{"formula": "tetragonal hafnium sulfide (HfS)", "sg": "I4₁md", "xc": "r2SCAN", "lowest Γ-point phonon frequency excluding acoustic modes (imaginary reported as negative) [cm⁻¹]": 124.8}
{"formula": "tetragonal LaPtZnAl₂ intermetallic", "sg": "I4mm", "xc": "r²SCAN-L", "cell volume per atom [Å^3/atom]": 19.8}
{"formula": "Ti2WNi", "sg": "Immm", "xc": "EAM (force field)", "cell volume per atom [Å^3/atom]": 15.8}
{"formula": "monoclinic cadmium zinc sulfide (CdZn₂S₃)", "sg": "Cc", "xc": "r2SCAN", "mean separation ⟨d⟩ between zinc and its 4 closest neighbors [angstrom]": 2.343}
{"formula": "AgNCO", "sg": "P21/m", "xc": "rVV10", "remark": "without LO-TO splitting", "highest Γ-point phonon frequency [cm⁻¹]": 2158, "expt.": "highest zone-centre phonon 2152 cm⁻¹ (powder, FT-IR absorption)"}
{"formula": "tetragonal titanium ruthenium germanide (TiRu₂Ge)", "sg": "P4/mmm", "xc": "PBEsol", "elastic tensor component C44 [GPa]": 116.7, "VRH Poisson's ratio": 0.297, "longitudinal sound speed in the polycrystalline material [km s⁻¹]": 6.393, "isotropic aggregate V_S [km s⁻¹]": 3.435, "Θ_D (elastic) [K]": 478.1, "expt.": "TiRu2Ge (Fm-3m): Debye temperature 487 K (polycrystal, calorimetric, low-temperature heat capacity)"}
{"formula": "triclinic AgCuZnSiTeSe₃", "sg": "P1", "xc": "PBEsol", "compression modulus [GPa]": 62}
{"formula": "orthorhombic molybdenum tantalum niobium carbide (Mo₂TaNbC₄)", "sg": "Pmmm", "xc": "PBEsol", "E_form [eV per atom]": -0.29}